Compound  Space group  System  Functional  Result  lab value
MnReO3F2  Cmcm  -  PBE+U  a-axis lattice constant 3.746 Å; unit-cell parameter b 10.37 Å; c 9.945 Å  -
Ti₂Pt₂GeSi  R3m  -0.8% equibiaxial strain in (0001)  DFT-PBE  a-axis lattice constant 4.168 Å; c 20.73 Å; calculated density 9.368 g/cm³; average nearest-neighbor distance ⟨dNN⟩ 2.550 Å; distance from silicon to the closest atom in its first coordination shell 2.543 Å; longest Si–neighbour distance in the first coordination sphere 2.546 Å  -
LuCo₉Ge₂  I4₁/amd  -  DFT-PBE  a-axis lattice constant 9.715 Å; c 6.382 Å  -
Sn₆O  P3̄1m  at a pressure of 8 GPa  DFT-PBEsol  a-axis lattice constant 5.764 Å; c 5.155 Å; calculated density 8.154 g/cm³; average nearest-neighbor distance ⟨dNN⟩ 2.405 Å; distance from oxygen to the closest atom in its first coordination shell 2.405 Å; longest O–neighbour distance in the first coordination sphere 2.405 Å  -
Cs₂SnBr₂I₄  Imm2  -1.6% uniaxial deformation along [001]  DFT-PBE  a-axis lattice constant 8.423 Å; unit-cell parameter b 11.89 Å; c 8.209 Å; calculated density 4.248 g/cm³; average nearest-neighbor distance ⟨dNN⟩ 3.086 Å; distance from cesium to the closest atom in its first coordination shell 4.078 Å  -
SnSi₅C₆  P3m1  -  DFT-PBE  a-axis lattice constant 3.176 Å; c 15.68 Å; calculated density 4.015 g/cm³; average nearest-neighbor distance ⟨dNN⟩ 1.907 Å; distance from silicon to the closest atom in its first coordination shell 1.856 Å; longest Si–neighbour distance in the first coordination sphere 1.938 Å  -
AuAlMn₂O₆  Pmm2  at a pressure of 5 GPa  DFT-PBEsol  a-axis lattice constant 3.231 Å; unit-cell parameter b 8.775 Å; c 3.677 Å; calculated density 6.848 g/cm³; average nearest-neighbor distance ⟨dNN⟩ 1.883 Å; average Mn-site bond length (5 nearest neighbors) 1.888 Å  -
Co₆ZnGeC₂  P4/mmm  -1.6% equibiaxial strain in (001)  DFT (LDA)  a-axis lattice constant 3.590 Å; c 7.410 Å; calculated density 8.965 g/cm³; average nearest-neighbor distance ⟨dNN⟩ 1.956 Å; distance from carbon to the closest atom in its first coordination shell 1.802 Å; longest C–neighbour distance in the first coordination sphere 1.900 Å  -
WMoTe₄  Pmma  -  rVV10  a-axis lattice constant 14.24 Å; unit-cell parameter b 3.599 Å; c 6.235 Å; calculated density 8.215 g/cm³; average nearest-neighbor distance ⟨dNN⟩ 2.766 Å; distance from molybdenum to the closest atom in its first coordination shell 2.765 Å  -
Hf₂Ti₂NbN₅  Cm  +2% uniaxial deformation along [001]  DFT-PBEsol  a-axis lattice constant 9.867 Å; unit-cell parameter b 4.356 Å; c 7.049 Å; calculated density 9.684 g/cm³; average nearest-neighbor distance ⟨dNN⟩ 2.149 Å; distance from nitrogen to the closest atom in its first coordination shell 2.087 Å  -
Hf₂TiN₂O  I4/mmm  -  DFT-PBEsol  a-axis lattice constant 3.146 Å; c 13.20 Å; calculated density 11.41 g/cm³; average nearest-neighbor distance ⟨dNN⟩ 2.179 Å  -
W₂Mo₂S₃Se₅  P3m1  -1.5% equibiaxial strain in (0001)  PBE+D3(BJ)  a-axis lattice constant 3.180 Å; c 25.11 Å; calculated density 7.933 g/cm³; average nearest-neighbor distance ⟨dNN⟩ 2.459 Å; distance from molybdenum to the closest atom in its first coordination shell 2.397 Å; longest Mo–neighbour distance in the first coordination sphere 2.517 Å  -
cubic germanium monosulfide  Fm3̄m  -  rev-vdW-DF2  a-axis lattice constant 5.410 Å; calculated density 4.393 g/cm³; average nearest-neighbor distance ⟨dNN⟩ 2.705 Å; shortest Ge–X distance (X any atom) 2.705 Å  GeS (amorphous): density = 3.31 g/cm³ (red-brown form, specific gravity)
β-Cu2P2O7  C2/m  -  DFT-PBEsol  a-axis lattice constant 6.976 Å; unit-cell parameter b 8.131 Å; c 4.583 Å; calculated density 4.102 g/cm³; average nearest-neighbor distance ⟨dNN⟩ 1.604 Å; conventional-cell β 110.3 deg  Cu2P2O7 (C2/c): density = 4.15 g/cm³
AlB2-type niobium diboride  -  -2% uniaxial deformation along [0001]  DFT-PBEsol  a-axis lattice constant 3.112 Å; c 3.226 Å; calculated density 7.030 g/cm³; average nearest-neighbor distance ⟨dNN⟩ 2.003 Å; distance from niobium to the closest atom in its first coordination shell 2.414 Å; longest Nb–neighbour distance in the first coordination sphere 2.414 Å  unstrained NbB2 (AlB2-type hexagonal, P6/mmm): a = 3.111, c = 3.267 Å (ceramic, X-ray diffraction); unstrained NbB2 (hexagonal, P6/mmm): density = 7000 kg/m³
TaWMo₂S₈  Pmm2  +3.6% uniaxial deformation along [100]  PBE+D3(BJ)  a-axis lattice constant 3.306 Å; unit-cell parameter b 11.93 Å; c 5.484 Å; calculated density 6.244 g/cm³; average nearest-neighbor distance ⟨dNN⟩ 2.407 Å; distance from sulfur to the closest atom in its first coordination shell 2.397 Å  -